compound; symmetry; case; measured; functional; remark; result
K1 Na2 O4 V1; I-42m, tetragonal; -; -; r²SCAN; -; "mass density 2.78 g/cc; cohesive energy 4.74 eV/atom"
CN on the Si face of 3C-SiC(111) at −0.5% strain; -; -; -; our DFT code (LDA); counted from the hydrogen-terminated face; additional surface stress -2.49 N/m
Ni2 Pd4 Pt3 V1(001) surface; P2/m, monoclinic; -; -; learned potential, on a structure that it relaxed and DFT didn't; -; "ΔE_H* (MLFF energy and relaxation, not DFT-relaxed) -0.47 eV; OH adsorption energy from a machine learning potential (structure relaxed with that potential, not DFT) 0.79 eV; MLIP-predicted ΔE_H* − ΔE_OH* on a structure relaxed with the MLIP only -1.26 eV"
As1 Ir1; P6_3/mmc, hexagonal; -; -; PBE; -; E_form -0.09 eV/atom
Ra(OH)2; C2; -; -; r2SCAN+rVV10; -; "mass density 6.01 g/cc; formation energy ΔEcp relative to the most competing phases 43 meV per atom; cohesive energy 4.28 eV/atom"
Os2 Re2 Ru1; Ama2, orthorhombic; -; -; PBEsol; -; computed band-gap energy 0.00 eV
Ni2 Sn1 Tb6; Immm, orthorhombic; -; -; r²SCAN; -; "elongation of the Wulff shape 1.11; flatness of the minimum-surface-energy crystal shape 1; dominant facet family's share of the equilibrium crystal shape (ECS) area 29 %; weighted surface energy of the Wulff shape 1.08 J/m^2; degree of sphericity of the equilibrium crystal habit 0.96"
O20 Pb3 Ti7; Cmmm, orthorhombic; -; -; r2SCAN+rVV10; -; total magnetic moment per atom 0.00 Bohr magnetons per atom
K1 O3 W1(210) surface; Pm-3m, cubic; -; -; r²SCAN; -; surface energy per unit area 1.43 J/m^2
H3 Mg1 Na1; R-3c, rhombohedral; -; -; r²SCAN; -; "mass density 1.53 g/cc; formation energy ΔEcp relative to the most competing phases -14 meV per atom; cohesive energy 2.26 eV/atom"
Cd3 Nb1; Pm-3m, cubic; -; volume = 18.72 Å³/atom (diffraction); r²SCAN; -; volume per atom 19.5 Å³ per atom
I4 K2 Zn1; P2_1/m, monoclinic; -; -; r2SCAN+rVV10; -; E_form -1.26 eV/atom
Br1 I1 Se2 W2; P-4m2, tetragonal; -; -; r2SCAN with spin-orbit coupling; -; "αR (CBM, r2SCAN) 0.04 eV Å; valley splitting energy at the top of the valence band with the r2SCAN meta-GGA 0.000 meV"
Be1 S2 Zn1; P-4m2, tetragonal; -; -; r²SCAN; -; total magnetic moment per atom 0.00 Bohr magnetons per atom
Li1 Mg1 Pt1 Sn1(110) surface; F-43m, cubic; -; -; r2SCAN+rVV10; -; surface energy per unit area 1.10 J/m^2
Au1 Ga1 Pt2(103) surface; P4/nmm, tetragonal; -; -; r²SCAN; -; E_vac − EF 5.07 eV
Ca2 N3 P1; Cmce, orthorhombic; -; -; r²SCAN; -; volume per atom 12.5 Å³ per atom
10^20.25 cm⁻³ Ga-doped Si after growth at 900 °C in 10^0 bar of hydrogen followed by an anneal at 725 °C; -; -; -; VASP (PBEsol with hybrid band edges); -; "log10 p (cm^-3) 20.24; common logarithm of the compensating charge per cubic centimetre 17.96; supersaturation expressed as a chemical potential difference 0.378 eV"
rock-salt ScC(311) surface; -; -; -; PBE; -; surface energy per unit area 0.67 J/m^2
Hg1 Th2; I4/mcm, tetragonal; -; -; PBE; -; "mass density 12.35 g/cc; formation energy ΔEcp relative to the most competing phases 14 meV per atom; cohesive energy 4.40 eV/atom; density of states at the Fermi level 1.19 per eV per atom"
As2 Ca1 Si1; I-42d, tetragonal; -; -; HSE06; -; computed band-gap energy 1.54 eV
O11 Ra5 Sc4; Pc, monoclinic; spin polarization neglected; -; r²SCAN; -; volume per atom 17.7 Å³ per atom
o-MoRuP; -; -; band gap = 0 eV (a metal, no gap); r²SCAN; -; computed band-gap energy 0.00 eV
Cu3TaTe4; P-43m; (110) surface; -; r2SCAN+rVV10; -; "ionization energy calculated with the slab's functional 4.60 eV; EA (slab functional) 3.33 eV"